## Hf<sub>4</sub>Mo<sub>3</sub> in R-3m
SCAN+rVV10 results
volume: 18.2 Å³/atom

## RbTlSc<sub>2</sub>Se<sub>4</sub> in P-6m2
DFT (PBEsol) results
lowest zone-center optical phonon frequency (negative if imaginary): 41.92 cm⁻¹
average high-frequency dielectric constant: 8.293
isotropically averaged refractive index n(λ → ∞): 2.880

## Sc2SeTe2 in R-3m
r2SCAN+rVV10 results
volume: 27.6 Å³/atom

## GaAlNBi in Pmn2<sub>1</sub>, +3.6% isotropic strain within the (010) plane
v2-sregTM results
electronic DOS in a window of about ±0.2 eV centered on the Fermi energy: 0.310 states/eV per atom

## ScTiRu in P-62m
hybrid DFT (HSE06) results
electronic DOS in a window of about ±0.2 eV centered on the Fermi energy: 0.846 states/eV per atom

## Ba<sub>2</sub>AlNbO<sub>6</sub> in Fm-3m, +1% isotropic strain within the (111) plane
DFT (PBEsol) results
remark: doubtful: the result may have an error that comes from the set-up or the analysis
hole effective mass (harmonic mean over directions): 1.271 m_e

## Ba<sub>3</sub>CaSe<sub>4</sub> in P4/mmm
DFT (r2SCAN) results
electron effective mass m*: 0.43 m_e

## CoRuNi2Si4 in P4mm
PET-OMat-S (machine-learned potential) results
remark: without LO-TO splitting
highest optical phonon frequency at Γ: 410 cm⁻¹

## ZrNbMo2S8 in P-6m2
HSE06+D3(BJ) results
remark: doubtful: it includes the strain energy of another functional's geometry
formation energy from the elements: -1.16 eV per atom

## BiTlF<sub>6</sub> in Fm-3m, -1.2% uniaxial deformation along [001]
DFT (r2SCAN) results
strain energy: 2.184 meV/atom
uniaxial stress σ (positive in tension): -2.326 GPa

## TiNbRh6Pb4 in Cmmm
vdW-DF3-opt2 results
electronic DOS in a window of about ±0.4 eV centered on the Fermi energy: 0.769 states/eV per atom

## MnCo<sub>2</sub>Ni<sub>9</sub> in I4/mmm, I4/mmm configuration, 56% heteroatomic pairs
DFT (r2SCAN) results
formation energy from the elements: -0.07 eV per atom

## HfZr<sub>2</sub>S<sub>3</sub>Se<sub>3</sub> in R3
HSE06+D3(BJ) results
calculated minimum direct energy gap: 2.053 eV
median energy of optical excitations: 4.740 eV

## Cd5Se4Te in I4/mmm
DFT (r2SCAN) results
volume: 24.1 Å³/atom

## CrSeS in P3m1, lattice fixed to that of VSeS
LDA (VWN) results
calculated VBM–CBM gap: 0.00 eV

## C<sub>6</sub>H<sub>8</sub>N<sub>3</sub>O<sub>5</sub>Re in P-1, P = 2 GPa
r2SCAN+D3(BJ) results
distance from rhenium to the furthest atom in its first coordination sphere: 1.738 angstrom
volumetric strain: -9.102 %

## SnCd<sub>5</sub>SeTe<sub>5</sub> in Pm
hybrid DFT (HSE06) results
calculated minimum direct energy gap: 1.327 eV

## BaInGaO4 in Imma
DFT (r2SCAN) results
remark: doubtful
hole effective mass (harmonic mean over directions): 2.594 m_e

## Al2GaPAs2 in Imm2
DFT (LDA) results
volume: 21.6 Å³/atom

## Cd<sub>2</sub>TeSO<sub>8</sub> in P-4m2, P = 1 GPa
DFT (PBEsol) results
remark: doubtful: the cell may not be fully relaxed
volume: 26.7 Å³/atom

## La<sub>2</sub>Pd<sub>2</sub>Tl in P4/mbm, P = 4.5 GPa
DFT (PBEsol) results
volume: 22.9 Å³/atom

## FeS in P6<sub>3</sub>/mmc
DFT (PBEsol) results
volume: 11.7 Å³/atom
lab value: FeS (P-62c): volume = 15.08 Å³/atom (294 K, diffraction)

## In<sub>2</sub>Al<sub>4</sub>PSb<sub>5</sub> in P3m1
DFT (PBEsol) results
formation energy from the elements: -0.08 eV per atom

## CSe<sub>2</sub> in Pbcn
PET-OMat-S+D3(BJ) (machine-learned potential) results
formation energy from the elements: 0.74 eV per atom